Calculated properties

- (101) Nb<sub>2</sub>N<sub>3</sub> surface (Pnma): LDA γ<sub>surf</sub> 2.01 J/m2
- chalcopyrite ZnSiAs<sub>2</sub>: HSE06+D3 average volume per atom 20.8 Å^3/atom
- Hf<sub>2</sub>Ti<sub>6</sub>C<sub>3</sub>N<sub>4</sub> (P4<sub>3</sub>32): r²SCAN density 7.32 g/cm³, E<sub>hull</sub> (compound itself excluded from the hull) 51 meV/atom, cohesive energy per atom 7.02 eV/atom, DOS(E<sub>F</sub>) 0.30 per eV per atom
- BiTaO4 (C2/c): HSE calculated band gap 4.11 eV [experimental value: BiTaO4 (P-1): band gap 3.06 eV (powder, UV-vis diffuse reflectance)]
- Lu<sub>3</sub>Y<sub>4</sub>Pd<sub>4</sub> (I4/mmm), H<sub>i</sub> center: r²SCAN binding energy for single-H insertion 1.17 eV, effective volume of one added hydrogen atom 1.6 Å³, change in total cell magnetisation on addition of one hydrogen atom 0.56 μ_B
- Rb<sub>2</sub>Ge<sub>2</sub>Se<sub>5</sub> (I-42m): r2SCAN+rVV10 G 7 GPa, modulus of elasticity in tension 18 GPa
- Zr<sub>3</sub>Al<sub>2</sub>C<sub>2</sub> (R-3m): r²SCAN average volume per atom 16.5 Å^3/atom
- Mo<sub>3</sub>NiPt<sub>2</sub> (Pmma): r²SCAN (remark: the magnetic order is undecided) total magnetic moment per atom 0.04 μB/atom
- Mg3Sc2GeS4 (C2/m): r²SCAN average volume per atom 18.7 Å^3/atom
- Sr<sub>2</sub>IrTaO<sub>6</sub> (P2<sub>1</sub>/c), V<sub>O</sub><sup>0</sup> center, O-rich: r²SCAN formation enthalpy 4.65 eV
- B<sub>25</sub>C<sub>6</sub>N<sub>25</sub> (P-6m2): HSE calculated band gap 0.00 eV
- Zn<sub>4</sub>GaAlAs<sub>2</sub>Se<sub>4</sub> (P2): r²SCAN density 4.99 g/cm³, E<sub>hull</sub> (compound itself excluded from the hull) 39 meV/atom, cohesive energy per atom 3.06 eV/atom
- Zr<sub>15</sub>WO<sub>9</sub>N<sub>16</sub> (R3): GGA-PBEsol calculated band gap 1.73 eV
- VNiPt (Ama2): r²SCAN density 13.03 g/cm³, E<sub>hull</sub> (compound itself excluded from the hull) 40 meV/atom, cohesive energy per atom 5.44 eV/atom, DOS(E<sub>F</sub>) 0.62 per eV per atom
- InSbO<sub>2</sub>F<sub>4</sub> (C2/m): r2SCAN+rVV10 density 5.10 g/cm³, cohesive energy per atom 4.01 eV/atom
- MoZn4In7Sn4Sb15I (P1): r2SCAN+rVV10 density 5.77 g/cm³, E<sub>hull</sub> (compound itself excluded from the hull) 105 meV/atom, cohesive energy per atom 2.82 eV/atom
- (110) half-Heusler HfCoSb surface (F-43m), slab: large: the study of adsorption in HSE06+D4 (starting from r2SCAN+rVV10's structures) CO adsorption energy (HSE06+D4) -2.98 eV
- Cu<sub>3</sub>Ta<sub>4</sub>O<sub>12</sub> (R3c), V<sub>O</sub><sup>0</sup> center: r²SCAN change in net magnetic moment per vacancy -2.01 μ_B
- HfZrN<sub>2</sub>IBr (P2<sub>1</sub>/m): r²SCAN average volume per atom 24.0 Å^3/atom
- (01-12) Ni<sub>2</sub>In<sub>2</sub>Ga surface (P-3m1), no spin: r²SCAN γ<sub>surf</sub> 1.17 J/m2
- Mg<sub>7</sub>Zn<sub>10</sub>As<sub>2</sub>Te<sub>14</sub> (Fmm2): r²SCAN density 4.75 g/cm³, cohesive energy per atom 2.64 eV/atom
- Ni2SnSb (Pmmn): r2SCAN+rVV10 E<sub>f</sub> -0.28 eV/atom
- Hf<sub>4</sub>Cu<sub>3</sub>Bi (I4/mmm): r²SCAN density 11.60 g/cm³, E<sub>hull</sub> (compound itself excluded from the hull) 48 meV/atom, cohesive energy per atom 5.09 eV/atom, DOS(E<sub>F</sub>) 0.49 per eV per atom
- UOCl<sub>4</sub> (I4/m): r²SCAN density 3.81 g/cm³, E<sub>hull</sub> (compound itself excluded from the hull) 21 meV/atom, cohesive energy per atom 4.33 eV/atom
- K<sub>29</sub>Li<sub>3</sub>Si<sub>32</sub> (R-3): derived from HSE06, and from the study of doping limits (r2SCAN+rVV10, against HSE06's band edges) separation of the n-type and p-type Fermi-level pinning energies -0.20 eV
- (011) CoBi<sub>3</sub> surface (P2<sub>1</sub>/c): r2SCAN+rVV10 work function Φ 3.97 eV
- TlIn<sub>3</sub>O<sub>3</sub>(OH)<sub>5</sub>F (Cm): HSE06+D3 E<sub>f</sub> -1.39 eV/atom
- Y3Ni4 (Cmcm), (010) surface: r²SCAN γ<sub>surf</sub> 1.26 J/m2
- MoAs2S (P-1), (001) surface: r2SCAN+rVV10 γ<sub>surf</sub> 0.58 J/m2
- double perovskite Ba2ScNbO6 (Fm-3m), (211) surface: r²SCAN γ<sub>surf</sub> 1.38 J/m2
- Fe<sub>13</sub>Ir<sub>3</sub> (P4/mmm): r²SCAN average volume per atom 12.5 Å^3/atom
- Na<sub>2</sub>YF<sub>5</sub> (Cmcm): a learned potential, on a structure that the potential relaxed and DFT didn't volume of the MLFF-optimized structure without DFT optimization 13.12 Å^3/atom, formation energy from a machine-learning potential on its own relaxed structure without DFT relaxation -3.661 eV/atom, ML-potential decomposition energy (negative if stable, structure relaxed by the potential and not by DFT) 98 meV/atom